formula	symmetry	case	experiment	functional	average volume per atom [A^3/atom]
chalcopyrite CuInSe2	-	at 1 gigapascals	CuInSe2 (I-42d) at ambient pressure: volume 24.29 Å³/atom (diffraction)	SevenNet-l3i5+D3(BJ) (machine-learned potential)	24.1
SnO	Pmn2_1, No. 31	at 2 gigapascals	SnO (P4/nmm) at ambient pressure: volume 17.48 Å³/atom (diffraction)	rVV10	18.1
Ruddlesden–Popper KLaTiO4	-	-	volume 14.20 Å³/atom (298 K, diffraction)	r²SCAN	14.2
Sr2CaTi3O9	P4/mmm, No. 123	-	-	PBEsol	11.6
PdPtSn8	C222	-1.5% uniaxial strain along [100]	-	PBEsol	23.4
W2MoCrC4	Pmm2, No. 25	Pmm2 site ordering, fraction of unlike pairs = 22%	-	PBEsol	9.8
NbAl2	I4/mmm, No. 139	-	-	r²SCAN	16.3
SiGe5P8	Pm, No. 6	at 3 gigapascals	-	r²SCAN	21.7
Li2Be2CTe	P4mm, No. 99	at 20 gigapascals	-	PBE	10.5
AuCuIn8	C222, No. 21	-	-	PBEsol	23.3
tetragonal perovskite KNbO3	-	-	volume 12.98 Å³/atom (diffraction)	SevenNet-l3i5+D3(BJ) (machine-learned potential)	13.3
Si6C5Ge	Cm, No. 8	-	-	PBEsol	11.7
Zn	R-3m, No. 166	-	Zn (P63/mmc): volume 15.21 Å³/atom (diffraction)	PBEsol	14.2
InAl3As4	P2/m, No. 10	-	-	rev-vdW-DF2	20.3
Ta2NbAl6	C222, No. 21	-	-	LDA	16.2
HfSn	Pm-3m, No. 221	-	HfSn (P213): volume 21.88 Å³/atom (diffraction)	MACE-MPA-0 (machine-learned potential)	22.5
Zr2VW3	Cmmm, No. 65	-	-	PBEsol	16.7
SrAg4PBi	R3m, No. 160	-	-	SevenNet-0 (machine-learned potential)	23.0
BaPbHf2O6	P4/mmm, No. 123	-	-	r²SCAN	14.3
Mn3SnC	Pm-3m, No. 221	under biaxial strain of -2.4% in the (111) plane	-	MACE-MPA-0 (machine-learned potential)	12.0
Pb2ZrTiO6	I4/m, No. 87	-	-	PBEsol	12.9
NiMn	P4/mmm, No. 123	-0.75% axial strain in the [001] direction	unstrained NiMn (P4/mmm): volume 11.89 Å³/atom (diffraction)	PBEsol	11.0
HgZnSe2	P3m1, No. 156	+2% axial strain in the [0001] direction	-	SevenNet-l3i5 (machine-learned potential)	27.4
shandite-type Rh3Pb2Se2	-	at 8 gigapascals	-	PBE	19.5
L12 NbIr3	-	-	volume 14.75 Å³/atom (diffraction)	PBE	15.1
Sn2Si3Ge5	Imm2, No. 44	under biaxial strain of -1% in the (001) plane	-	GFN1-xTB (tight binding)	24.6
In3P2As	P3m1, No. 156	-	-	PBEsol	26.8
Mg2CdCo3O6	P3m1, No. 156	-	-	PBE	10.2
Cd2SeTe	P-4m2, No. 115	under biaxial strain of +3% in the (001) plane	-	WC	31.3
tetragonal LaOBiS2	-	+1.5% axial strain in the [110] direction	-	PBE+D3(BJ)	22.7
InAlSb2	R3m, No. 160	under biaxial strain of +1.5% in the (0001) plane	-	PW91	33.5
Nb3Co3SnGeSi2	Pm, No. 6	+2% axial strain in the [100] direction	-	PET-OMAD-S (machine-learned potential)	15.3